{"formula": "perovskite gadolinium scandate", "case": "using the r²SCAN-D3 relaxed structure", "xc": "HSE", "remark": "on the structure from r²SCAN+D3, of the electrons alone, at long wavelengths", "index of refraction (n)": 2.05, "refractive index anisotropy (Δn)": 0.0490, "measured": "GdScO3 (Pnma): refractive index = 2.17 (film, ellipsometry at 400 nm)"}
{"formula": "LiBaF3", "sg": "Pm-3m", "case": "on the r2SCAN structure", "xc": "GGA-PBEsol", "remark": "on the structure from r²SCAN, of the electrons alone, at long wavelengths", "index of refraction (n)": 1.63, "refractive index anisotropy (Δn)": 0.000, "measured": "refractive index = 1.544 (at 632.8 nm)"}
{"formula": "scheelite-type barium tungstate", "sg": "I41/a, #88", "xc": "DFT-LDA", "remark": "of the electrons alone, at long wavelengths", "index of refraction (n)": 1.91, "refractive index anisotropy (Δn)": 0.00500, "measured": "refractive index = 1.84"}
{"formula": "antifluorite magnesium silicide", "xc": "HSE", "remark": "of the electrons alone, at long wavelengths", "index of refraction (n)": 3.59, "refractive index anisotropy (Δn)": 0.000, "measured": "refractive index = 3.65"}
{"formula": "praseodymium calcium oxyborate (Ca4PrO(BO3)3)", "sg": "Cm, #8", "xc": "PBE0", "remark": "of the electrons alone, at long wavelengths", "index of refraction (n)": 1.70, "refractive index anisotropy (Δn)": 0.0320}
{"formula": "cubic boron nitride", "xc": "r2SCAN0", "remark": "of the electrons alone, at long wavelengths", "index of refraction (n)": 2.07, "refractive index anisotropy (Δn)": 0.000, "measured": "refractive index = 2.117 (zincblende, nominally at 540-590 nm); BN (hexagonal layered (hBN), P63/mmc): size of the birefringence = 0.9 (single crystal, at 250 nm, optically negative, imaging spectroscopic ellipsometry)"}
{"formula": "barium zinc fluoride (BaZnF4)", "sg": "Cmc21, #36", "xc": "revPBE", "remark": "of the electrons alone, at long wavelengths", "index of refraction (n)": 1.56, "refractive index anisotropy (Δn)": 0.0420, "measured": "refractive index = 1.49 (at 1060 nm, least principal value)"}
{"formula": "cubic perovskite strontium germanate", "case": "r2SCAN+rVV10 optimized structure", "xc": "r²SCAN", "remark": "of the electrons alone, at long wavelengths", "index of refraction (n)": 2.06, "refractive index anisotropy (Δn)": 0.000}
{"formula": "orthorhombic tin selenide", "sg": "Pnma, #62", "xc": "r2SCAN0", "remark": "of the electrons alone, at long wavelengths", "index of refraction (n)": 3.31, "refractive index anisotropy (Δn)": 0.196, "measured": "refractive index = 3.595 (extrapolated to infinite wavelength)"}
{"formula": "Er-211 (Er211)", "xc": "revPBE", "remark": "of the electrons alone, at long wavelengths", "index of refraction (n)": 2.49, "refractive index anisotropy (Δn)": 0.501}
{"formula": "hexagonal gallium(II) sulfide", "case": "r2SCAN+rVV10 optimized structure", "xc": "r2SCAN+rVV10 with independent particles and HSE06's gap, at 589 nm", "index of refraction (n)": 2.62, "refractive index anisotropy (Δn)": 0.0238, "measured": "refractive index = 2.715 (at 633 nm)"}
{"formula": "BaEu2ZnO5", "sg": "Pnma, #62", "xc": "HSE", "remark": "of the electrons alone, at long wavelengths", "index of refraction (n)": 2.05, "refractive index anisotropy (Δn)": 0.0278}
{"formula": "KTP-type thallium titanyl phosphate", "xc": "BLYP", "remark": "of the electrons alone, at long wavelengths", "index of refraction (n)": 2.08, "refractive index anisotropy (Δn)": 0.0604}
{"formula": "MgO", "sg": "Fm-3m", "xc": "RPBE", "remark": "of the electrons alone, at long wavelengths", "index of refraction (n)": 1.80, "refractive index anisotropy (Δn)": 0.000, "measured": "refractive index = 1.7 (at 2200 nm, 298 K)"}
{"formula": "ilmenite cobalt titanate", "xc": "revPBE", "remark": "of the electrons alone, at long wavelengths", "index of refraction (n)": 3.50, "refractive index anisotropy (Δn)": 0.921}
{"formula": "zinc-blende aluminum phosphide", "xc": "revPBE+D3", "remark": "of the electrons alone, at long wavelengths", "index of refraction (n)": 2.82, "refractive index anisotropy (Δn)": 0.000, "measured": "refractive index = 3 (zincblende, at 500 nm)"}
{"formula": "fergusonite samarium niobate", "xc": "revPBE", "remark": "of the electrons alone, at long wavelengths", "index of refraction (n)": 2.14, "refractive index anisotropy (Δn)": 0.0735}
{"formula": "layered perovskite lanthanum dititanate", "sg": "P21, #4", "xc": "B3LYP", "remark": "of the electrons alone, at long wavelengths", "index of refraction (n)": 2.15, "refractive index anisotropy (Δn)": 0.0936}
{"formula": "barium gadolinium niobate double perovskite", "sg": "I4/m, #87", "xc": "HSE", "remark": "of the electrons alone, at long wavelengths", "index of refraction (n)": 2.06, "refractive index anisotropy (Δn)": 0.0171}
{"formula": "KTP-type potassium titanyl arsenate", "xc": "GGA-PBE", "remark": "of the electrons alone, at long wavelengths", "index of refraction (n)": 1.93, "refractive index anisotropy (Δn)": 0.110, "measured": "size of the birefringence = 0.0863 (at 1064 nm)"}
{"formula": "pyrite iron disulfide", "sg": "Pa-3, #205", "xc": "r2SCAN0", "remark": "of the electrons alone, at long wavelengths", "index of refraction (n)": 2.85, "refractive index anisotropy (Δn)": 0.000, "measured": "refractive index = 2.6 (at 550 nm)"}
{"formula": "CaTa2O6", "sg": "Pnma", "case": "on the r2SCAN structure", "xc": "r2SCAN with independent particles and HSE06's gap, at 589 nm", "index of refraction (n)": 2.12, "refractive index anisotropy (Δn)": 0.0937}
{"formula": "rock-salt potassium iodide", "xc": "DFT-LDA", "remark": "of the electrons alone, at long wavelengths", "index of refraction (n)": 1.77, "refractive index anisotropy (Δn)": 0.000, "measured": "refractive index = 1.63 (at 2360 nm)"}
{"formula": "wolframite-type magnesium molybdate", "xc": "B3LYP", "remark": "of the electrons alone, at long wavelengths", "index of refraction (n)": 2.05, "refractive index anisotropy (Δn)": 0.232, "measured": "MgMoO4 (C2/m): refractive index = 1.84 (powder, at 589 nm, greatest principal value, grain immersion in white light)"}
{"formula": "corundum-type Mg4Nb2O9", "xc": "r2SCANh", "remark": "of the electrons alone, at long wavelengths", "index of refraction (n)": 1.91, "refractive index anisotropy (Δn)": 0.0199}
{"formula": "rhombohedral boron carbide", "sg": "R-3m, #166", "xc": "r2SCAN0", "remark": "of the electrons alone, at long wavelengths", "index of refraction (n)": 2.65, "refractive index anisotropy (Δn)": 0.244, "measured": "refractive index = 3.231 (trigonal, at 589 nm)"}
{"formula": "orthorhombic yttrium orthoaluminate", "xc": "B3LYP", "remark": "of the electrons alone, at long wavelengths", "index of refraction (n)": 1.92, "refractive index anisotropy (Δn)": 0.0265, "measured": "refractive index = 1.938 (at 589 nm), size of the birefringence = 0.017 (single crystal, at 589 nm)"}
{"formula": "strontium azide (Sr(N3)2)", "sg": "Fddd, #70", "xc": "PBE0", "remark": "of the electrons alone, at long wavelengths", "index of refraction (n)": 1.66, "refractive index anisotropy (Δn)": 0.355}
{"formula": "Ba2ZnSi2O7", "sg": "C2/c", "xc": "r²SCAN", "remark": "of the electrons alone, at long wavelengths", "index of refraction (n)": 1.73, "refractive index anisotropy (Δn)": 0.0231}
{"formula": "spinel zinc chromite", "xc": "RPBE", "remark": "of the electrons alone, at long wavelengths", "index of refraction (n)": 2.42, "refractive index anisotropy (Δn)": 0.000}
{"formula": "parascandolaite (potassium magnesium fluoride)", "xc": "r2SCAN0", "remark": "of the electrons alone, at long wavelengths", "index of refraction (n)": 1.40, "refractive index anisotropy (Δn)": 0.000, "measured": "refractive index = 1.392 (at 589 nm)"}
{"formula": "barium sulfate (BaSO4)", "sg": "Pnma, #62", "xc": "GGA-PBE", "remark": "of the electrons alone, at long wavelengths", "index of refraction (n)": 1.68, "refractive index anisotropy (Δn)": 0.0147, "measured": "refractive index = 1.648 (baryte, at 589.3 nm, birefringent), size of the birefringence = 0.012 (baryte, single crystal, at 589 nm)"}